Computed values

Q: What does DFT (PBE) give for cubic Co2Ta4C (space group Fd-3m, no. 227)?
A: The net moment is 0.3 μB per atom.

Q: What does DFT (PBEsol) give for monoclinic ordered Sc0.5In0.5N (space group Cm, no. 8)?
A: The shortest distance from In to its first shell of neighbours is 2.268 Å and the longest distance from In to its first shell of neighbours is 2.364 Å.

Q: What does DFT (PBE) give for trigonal SnCd2Se3 (space group P-3m1, no. 164)?
A: The bulk modulus is 56 GPa.

Q: What does r2SCAN+D4 give for trigonal In2SSe2 (space group P3m1, no. 156) (at 3 GPa)?
A: The volume is 23 Å³ per atom.

Q: What does PET-OMAD-S (machine-learned potential) give for Al3B3N5Sb (space group Amm2)?
A: The lowest optical phonon at the zone centre (negative if imaginary) is -221.3 cm⁻¹.

Q: What does optB88-vdW give for trigonal BiCuNF (space group P3m1, no. 156)?
A: The mean electron mass is 0.75 electron masses.

Task: estimate the WC result for hexagonal AlTi6SiC4 (space group P-6m2, no. 187).
Answer: calculated band gap 0.0 eV

Q: What does MACE-MPA-0 (machine-learned potential) give for monoclinic ordered Sn0.25Ge0.75Se0.5Te0.5 (space group C2/m, no. 12) (remark: without LO-TO splitting)?
A: The top optical phonon is 155 cm⁻¹.

Task: estimate the PBE+U result for tetragonal CoYF6 (space group P42/mcm, no. 132).
Answer: largest spin moment on one atom 3.290 μB

Task: estimate the DFT (PBEsol) result for HfO2 (space group P42/nmc) (+1% biaxial strain in the (110) plane).
Answer: volume 11 Å³ per atom
In experiments on unstrained HfO2 (P21/c), the volume is 11.53 Å³/atom (diffraction).

Task: estimate the rSCAN result for trigonal GaAgCo (space group P3m1, no. 156) (spins ferromagnetic).
Answer: volume 15 Å³ per atom

Q: What does SevenNet-l3i5 (machine-learned potential) give for rock-salt YS (space group Fm-3m)?
A: The longitudinal speed of sound in a polycrystal is 5.352 km/s, the transverse speed of sound in a polycrystal is 2.511 km/s and the elastic Debye temperature is 303.7 K.
Experimentally, it has a longitudinal speed of sound of 5.794 km/s (single crystal, isotropic average of ultrasonic single-crystal elastic constants), a transverse speed of sound of 3.18 km/s (from the elastic constants, on a single crystal) and a Debye temperature of 370 K (from elastic constants, calculated from measured sound velocities, sound velocity).

Task: estimate the DFT (LDA) result for CsRb3Cl2Br2 (space group I4/mmm).
Answer: energy of formation -2.1 eV per atom

Q: What does PET-OMat-S (machine-learned potential) give for tetragonal FeScLa2O6 (space group P4/mmm, no. 123) (at 6 GPa)?
A: The volume is 12 Å³ per atom.

Q: What does DFT (PBEsol) give for TiBiFe2O6 (space group R3) (remark: not the ground state)?
A: The density of states within about 0.2 eV of the Fermi level is 0.571 states/eV per atom, the spin polarisation near the Fermi level is -99.13 % and the largest spin moment on one atom is 3.498 μB.

Q: What does DFT (LDA) give for rhombohedral ordered In0.75Al0.25P0.5As0.5 (space group R3m, no. 160) (remark: doubtful: it includes the strain energy of another functional's geometry)?
A: The energy of formation is -0.2 eV per atom.

Task: estimate the DFT (LDA) result for hexagonal AlScCu2O4 (space group P-6m2, no. 187) (+3% biaxial strain in the (11-20) plane) (remark: doubtful).
Answer: hole mass (harmonic mean over directions) 2.067 m_e

Task: estimate the SevenNet-0 (machine-learned potential) result for Sr2Mn2ZnSn3 (space group I4mm).
Answer: lowest optical phonon at the zone centre (negative if imaginary) 32.56 cm⁻¹

Q: What does DFT (PBEsol) give for Zn2BiNbN4 (space group Pm) (-0.75% biaxial strain in the (010) plane)?
A: The longest distance from N to its first shell of neighbours is 2.373 Å and the strain normal to the (010) plane is 0.476 %.

Q: What does MACE-MPA-0+D3(BJ) (machine-learned potential) give for trigonal MoSSe (space group P3m1, no. 156)?
A: The energy of formation is -0.8 eV per atom.

Task: estimate the WC result for B2 NiAl (space group Pm-3m) (-1.6% uniaxial strain along [001]).
Answer: density of states within about 0.2 eV of the Fermi level 0.421 states/eV per atom and mean Fermi velocity 7.302 10⁵ m/s

Task: estimate the DFT (PBEsol) result for trigonal Al3AsP2 (space group P3m1, no. 156).
Answer: mean electron mass 0.32 electron masses

Q: What does GLLB-SC give for orthorhombic Zn2HgS2Se (space group Imm2, no. 44)?
A: The mean electron mass is 0.12 electron masses.

Task: estimate the HSE06@PBE result for trigonal ordered GaTe0.25Se0.75 (space group P3m1, no. 156) (+1% uniaxial strain along [0001], other dimensions held).
Answer: calculated band gap 1.2 eV